Simulation summary

Task: estimate the DFT (PBEsol) result for the Ni-Pd-Pt-Ga compound Ni₃PdPt₄Ga₄ [Cm].
Answer: calculated band gap 0.00 eV

Q: What does DFT (PBEsol) give for Fe2ZnSi [P4/mmm]?
A: The calculated band gap is 0.00 eV.

Task: estimate the hybrid DFT (HSE06) result for La2NiZnO6 [R-3].
Answer: calculated band gap 2.04 eV

As measured, unstrained ZnSnP14 (Pnma) has a band gap of 1.6 eV.
Q: What does TASK give for the zinc tin phosphide ZnSnP₁₄ [Pnma] (under uniaxial strain of -3% in the [010] direction)?
A: The calculated band gap is 1.64 eV.

Task: estimate the hybrid DFT (HSE06) result for KClF6 [R-3m] (+1.6% biaxial strain in the (11-20) plane, other dimensions held).
Answer: calculated band gap 4.49 eV

Task: estimate the BLYP result for the Pd-Ag-Al compound Pd₄Ag₃Al [I4/mmm] (lattice parameters set to Pd₄Zn₃Al values).
Answer: calculated band gap 0.00 eV

Q: What does DFT (r2SCAN) give for the cerium copper hafnium nitride CeCuHf₂N₄ [Cmcm] (ε_biax = +2.4% in the (001) plane)?
A: The calculated band gap is 0.00 eV.

As measured, AgGaO2 (R-3m) has an optical gap of 2.38 eV (optical onset).
Task: estimate the hybrid DFT (HSE06) result for the silver gallium oxide AgGaO₂ [P3m1].
Answer: calculated band gap 1.96 eV

When TaO2 (P42/mnm) is measured, the band gap is 0.3 eV (film, spectroscopic ellipsometry).
Q: What does HSEsol give for the tantalum oxide TaO₂ [I4₁/a] (under +4.5% shear between [110] and [001]) (remark: doubtful: the k-points may have missed a band edge, or a crossing of bands)?
A: The calculated band gap is 1.27 eV.

Q: What does B1WC give for SnGeSSe₃ [P2₁/m] (ε_biax = +4.5% in the (100) plane) (remark: doubtful)?
A: The calculated band gap is 0.88 eV.

Task: estimate the hybrid DFT (HSE06) result for CoPt5Zn4 [P4/mmm].
Answer: calculated band gap 0.00 eV

Task: estimate the hybrid DFT (HSE06) result for the Ra-Cr-Bi compound RaCr₂Bi₂ [I4/mmm] (under 0.5 GPa).
Answer: calculated band gap 0.00 eV

Q: What does hybrid DFT (HSE06) give for Cr₃Nb₃C₂N₄ [P3m1]?
A: The calculated band gap is 0.00 eV.

Q: What does DFT (r2SCAN) give for the calcium tin selenide CaSn₄Se₅ [R3̄m] (under +2.4% shear between [0001] and [112̄0]) (remark: doubtful: the gap is so narrow that the bands may be crossed or inverted)?
A: The calculated band gap is 0.12 eV.

Task: estimate the r2SCAN+D3(BJ) result for C12H11Cl3CoN6 [P-1] (at 3 GPa).
Answer: calculated band gap 1.96 eV

Task: estimate the hybrid DFT (HSE06) result for the gold rhodium oxide AuRhO₂ [P6₃/mmc].
Answer: calculated band gap 1.73 eV

Q: What does DFT (r2SCAN) give for the cobalt nickel antimonide CoNi₆Sb [P4/mmm] (ε_biax = +1% in the (110) plane)?
A: The calculated band gap is 0.00 eV.

Task: estimate the hybrid DFT (HSE06) result for TaTi4W5 [P4/mmm].
Answer: calculated band gap 0.00 eV

Task: estimate the DFT (PBEsol) result for the Ir-Ni-Cu compound Ir₂NiCu₅ [C2/m] (lattice parameters set to Co₂NiCu₅ values).
Answer: calculated band gap 0.00 eV

When unstrained CsBiS2 (γ) is measured, the band gap is 1.1 eV.
Task: estimate the DD-RSH-CAM result for the cesium bismuth sulfide CsBiS₂ [R3m] (lattice parameters set to RbBiS₂ values).
Answer: calculated band gap 1.89 eV

Q: What does hybrid DFT (HSE06) give for the titanium molybdenum tantalum silicide TiMo₂TaSi₄ [Pmm2] (ε_biax = +1.2% in the (100) plane)?
A: The calculated band gap is 0.00 eV.

Task: estimate the PBEsol+SOC result for VNa₂S₂F [C2/m] (under 16 GPa).
Answer: calculated band gap 0.00 eV

Task: estimate the DD-PBE0+SOC result for the hafnium titanium oxide HfTi₃O₈ [P422] (lattice parameters set to HfZr₃O₈ values).
Answer: calculated band gap 3.08 eV

Task: estimate the mBEEF result for Mg₄Ge₃Se₅Te₂ [R3m] (ε_biax = -1% in the (0001) plane).
Answer: calculated band gap 0.76 eV